Compound & Space group & Case & Theory & Remark & Result & experiment \\
\hline
vanadium ditelluride & No. 187 & - & HSEsol & - & maximum site-projected spin moment 1.433 Bohr magnetons & - \\
antiferrodistortive strontium titanate & - & - & LDA & - & calculated min. direct gap 1.897 eV & band gap 3.26 eV (perovskite, single crystal, 3 K, optical absorption) \\
MnTiO₃-II & - & at p = 10 GPa & LDA+U & - & calculated min. direct gap 2.028 eV & - \\
Mo2O2ICl7 & P1 & at 2 GPa & rev-vdW-DF2 & doubtful & hole effective mass mh* harmonically averaged over directions 2.356 m_e & - \\